Simulation summary

* Cs2S3 (dicesium trisulfide) [Cmc21, No. 36]: MACE-MPA-0+D3(BJ) (machine-learned potential) average volume per atom 34.3 Å^3/atom; vs expt.: volume = 34.21 Å³/atom (diffraction)